First-principles data

According to GGA-PBEsol, RuWCN in P-6m2 (at 9 GPa) has a density of states within about 0.2 eV of the Fermi energy of 0.630 states/eV per atom.
At the GGA-PBEsol level, Hf5N6Zr in P2/m, No. 10 (+2% (001) biaxial strain, out-of-plane dimension fixed) shows a calculated band gap of 0.00 eV.
According to GGA-PBE, CGeSi2 in R3m, No. 160 ((0001) plane strained biaxially by -1.6%) has a perpendicular strain ε⊥ along the (0001) normal of 1.345 %.
According to GGA-PBEsol, AuCu4 in R-3m, No. 166 has a density of states within about 0.2 eV of the Fermi energy of 0.307 states/eV per atom.
According to PW91, CoAl2 in Cmmm has a density of states within about 0.2 eV of the Fermi energy of 0.411 states/eV per atom.
According to MACE-MPA-0 (machine-learned potential), Co6NbTa in P4/mmm, No. 123 (+0.8% [001] uniaxial strain) has a mean atomic volume of 12.2 A^3/atom.
At the GGA-PBE level, a 2D form of Al2SSe shows a CBM effective mass of 0.53 m₀.
According to LDA, MgN2Si in R3m, No. 160 ((0001) plane strained biaxially by +3%) (remark: without LO-TO splitting) has an ω_max(Γ) of 1029 cm⁻¹. In the lab, unstrained MgN2Si (wurtzite-derived orthorhombic, Pna21) shows a highest zone-centre phonon of 1026 cm⁻¹ (powder, Raman).
At the PET-OMat-S (machine-learned potential) level, GeN4Sn2 in I-42d, No. 122 (P = 8 GPa) shows a lowest optical-branch frequency at the BZ center (negative for an imaginary mode) of 88.12 cm⁻¹.
According to GGA-PBEsol, K in Im-3m, No. 229 has a mean atomic volume of 70.7 A^3/atom. When K (Im-3m) is measured, the volume is 75.62 Å³/atom (diffraction).
At the GGA-PBE level, AgLiO6Os2 in R32, No. 155 (remark: doubtful: it includes the strain energy of another functional's geometry) shows an E_form of -0.92 eV atom⁻¹.
According to GGA-PBEsol, Ag3PS4 in Pmn21, No. 31 ((001) plane strained biaxially by +3.6%) has a mean atomic volume of 21.1 A^3/atom. When unstrained Ag3PS4 (Pmn21) is measured, the volume is 21.32 Å³/atom (diffraction).
At the GGA-PBEsol level, Co in Fm-3m shows a volumetric mass density of 9.447 g/cm^3, an average nearest-neighbor distance of 2.447 Å, a cell parameter a of 3.460 Å and an average distance from the Co site to its 12 nearest neighbors of 2.447 Å. Experiment gives it a density of 8.8 g/cm³ (fcc, 298 K) and a = 3.54 Å (fcc, 298 K).
According to GW (G₀W₀@PBE), cubic SZn has a calculated band gap of 3.33 eV. Measurements on it find a band gap of 3.6 eV (sphalerite, at Γ).
According to r²SCAN, Al2O6SrZr in I-42m, No. 121 has a mean atomic volume of 10.1 A^3/atom.
At the GGA-PBE level, BiCd2 in P6/mmm, No. 191 (constrained to the In2Bi lattice) (remark: doubtful) shows an average Fermi velocity of 8.293 10⁵ m/s.
At the SCAN level, GeSi in P3m1, No. 156 (+1.2% [11-20] uniaxial strain) shows a calculated smallest direct gap of 0.614 eV.
According to GGA-PBEsol, Al6AsP5 in C222, No. 21 has an E_form of -0.55 eV atom⁻¹.
According to GGA-PBEsol, BaLaO6Ru2 in Fm-3m, No. 225 (remark: doubtful: it includes the strain energy of another functional's geometry) has an E_form of -1.94 eV atom⁻¹.
At the PET-OMAD-S (machine-learned potential) level, Al2RhRu3Ti2 in P4/mmm, No. 123 ((001) plane strained biaxially by -1%) shows an E_strained − E_unstrained of 3.419 meV per atom and a half-trace of the in-plane stress tensor (compression negative) of -4.011 GPa.
At the GGA-PBEsol level, GaIn2S3 in Immm, No. 71 shows a density of states within about 0.2 eV of the Fermi energy of 0.320 states/eV per atom.
According to GGA-PBEsol, corundum-type Mg4O9Ta2 ((11-20) plane strained biaxially by -1.2%) has a mean atomic volume of 10.6 A^3/atom. Experiment gives unstrained Mg4O9Ta2 (P-3c1) a volume of 10.82 Å³/atom (diffraction).
According to GGA-PBEsol, WNb3C2N2 in Pm has a density of states within about 0.2 eV of the Fermi energy of 0.374 states/eV per atom.
According to HSE06@PBE, a 2D form of GeSe6Sn2 has a calculated smallest direct gap of 1.469 eV.